{"formula": "strontium zirconium oxide (Sr4ZrO6)", "sg": "R-3c", "xc": "rigid-ion Morse (force field)", "elastic constant C44 [GPa]": 42.37, "Poisson's ratio (Hill average)": 0.304, "longitudinal speed of sound in a polycrystal [km/s]": 4.855, "transverse speed of sound in a polycrystal [km/s]": 2.576, "elastic Debye temperature [K]": 338.4}
{"formula": "intermetallic Mo3Ag", "sg": "Pm-3n", "xc": "PBE", "lowest optical phonon at the zone centre (negative if imaginary) [cm⁻¹]": 96.90}
{"formula": "niobium molybdenum nitride (NbMoN2)", "sg": "P-6m2", "case": "under +2.25% shear between [0001] and [1-100]", "xc": "r²SCAN", "mean distance to the nearest neighbour [Å]": 2.179, "shortest distance from Nb to its first shell of neighbours [Å]": 2.198, "longest distance from Nb to its first shell of neighbours [Å]": 2.249}
{"formula": "cubic ZrO2", "sg": "Fm-3m", "xc": "LDA", "shear modulus (Hill average) [GPa]": 117.0, "Young's modulus (Hill average) [GPa]": 306.6, "elastic constant C11 [GPa]": 573.5, "elastic constant C12 [GPa]": 118.2, "elastic constant C44 [GPa]": 72.30, "experimental value": "Young's modulus 210 GPa (cubic), C11 410 GPa (cubic, single crystal), C12 110 GPa (cubic, single crystal, Y2O3-stabilised, 4-20 wt% Y2O3), C44 60 GPa (cubic, single crystal); ZrO2 (phase not stated): shear modulus 95 GPa (ceramic, 298 K, dense, CaO-stabilised)"}
{"formula": "tin selenide (SnSe)", "case": "freestanding sheet, in-plane strain: +0.75%, biaxial", "xc": "PW91", "electron affinity [eV]": 3.71}
{"formula": "A-type La2O3", "case": "(0001) biaxial strain, ε = +0.75%", "xc": "PET-OMAD-S (machine-learned potential)", "remark": "doubtful: it relaxed to a cell whose proportions differ from the given one's by over 8%", "energy relative to the unstrained cell [meV/atom]": 2.042, "mean in-plane stress, positive in tension [GPa]": 2.603}
{"formula": "O2Si", "sg": "P212121", "xc": "PBE", "volume [Å³ per atom]": 15.3, "experimental value": "volume 15.57 Å³/atom (diffraction)"}
{"formula": "intermetallic Al3Sn", "sg": "P63/mmc", "xc": "rSCAN", "remark": "doubtful: it includes the strain energy of another functional's geometry", "energy of formation [eV per atom]": 0.24}
{"formula": "MgZn2O3", "sg": "Cmc21", "case": "+1.5% shear strain between [010] and [100]", "xc": "LDA", "mean electron mass [electron masses]": 0.25}
{"formula": "Pb4S3Se", "sg": "R-3m", "case": "at 6 GPa", "xc": "PBE", "change in volume [%]": -9.098}
{"formula": "MgAl2HfO6", "sg": "P4/mmm", "xc": "PBE", "lowest optical phonon at the zone centre (negative if imaginary) [cm⁻¹]": -219.9}
{"formula": "indium gallium aluminum nitride (InGa2Al5N8)", "sg": "P-42m", "case": "(001) biaxial strain, ε = -0.5%", "xc": "PET-OMat-S (machine-learned potential)", "volume [Å³ per atom]": 11.5}
{"formula": "cesium titanium fluoride (Cs2TiF6)", "sg": "P-3m1", "xc": "PBE", "computed smallest direct gap [eV]": 4.987}
{"formula": "CsCl-type CaHg", "sg": "Pm-3m", "xc": "MS2", "remark": "doubtful: it includes the strain energy of another functional's geometry", "energy of formation [eV per atom]": -0.59, "experimental value": "formation enthalpy -114 kJ/mol (298 K, Knudsen effusion mass spectrometry)"}
{"formula": "indium gallium arsenide (InGa2As3)", "sg": "Imm2", "case": "at 0.5 GPa", "xc": "PET-OMat-S (machine-learned potential)", "volume [Å³ per atom]": 25.4}
{"formula": "scheelite-type NaO4I", "sg": "I41/a", "xc": "PBEsol", "computed smallest direct gap [eV]": 1.911}
{"formula": "yttrium scandium indium nitride (YSc3InN5)", "sg": "Cmcm", "xc": "revPBE", "hole mass (harmonic mean over directions) [m_e]": 0.429}
{"formula": "GaGe2SbTe5", "sg": "P3m1", "case": "+1.5% biaxial strain in the (0001) plane", "xc": "PBE", "remark": "doubtful", "density of states within about 0.2 eV of the Fermi level [states/eV per atom]": 0.234}
{"formula": "ruthenium cobalt nickel germanide (RuCoNi2Ge4)", "sg": "Pm", "case": "(001) biaxial strain, ε = +3%", "xc": "PBEsol", "volume [Å³ per atom]": 13.9}
{"formula": "gallium aluminum nitride (Ga2AlN3)", "sg": "P3m1", "case": "(11-20) biaxial strain, ε = +2%", "xc": "PBEsol", "mean electron mass [electron masses]": 0.20}
{"formula": "tantalum molybdenum sulfide (TaMo3S8)", "sg": "P-6m2", "case": "(0001) biaxial strain, ε = -1.5%", "xc": "PBE+D3(BJ)", "lattice constant a [Å]": 3.140, "lattice constant c [Å]": 24.13, "density [g/cm³]": 5.846, "mean distance to the nearest neighbour [Å]": 2.406, "shortest distance from Mo to its first shell of neighbours [Å]": 2.397, "longest distance from Mo to its first shell of neighbours [Å]": 2.397}
{"formula": "scandium barium nickel oxide (ScBa2Ni3O7)", "sg": "Pmmm", "case": "at 8 GPa", "xc": "HSEsol", "largest spin moment on one atom [μB]": 1.347}
{"formula": "barium zirconium antimonide (BaZrSb6)", "sg": "C2/m", "case": "(001) biaxial strain, ε = -1.2%", "xc": "PBE", "volume [Å³ per atom]": 32.0}
{"formula": "zinc scandium oxide (ZnSc2O4)", "sg": "Fd-3m", "case": "+2% (001) biaxial strain, out-of-plane dimension fixed", "xc": "r2SCAN+D3(BJ)", "energy relative to the unstrained cell [meV/atom]": 10.65, "mean in-plane stress, positive in tension [GPa]": 6.957}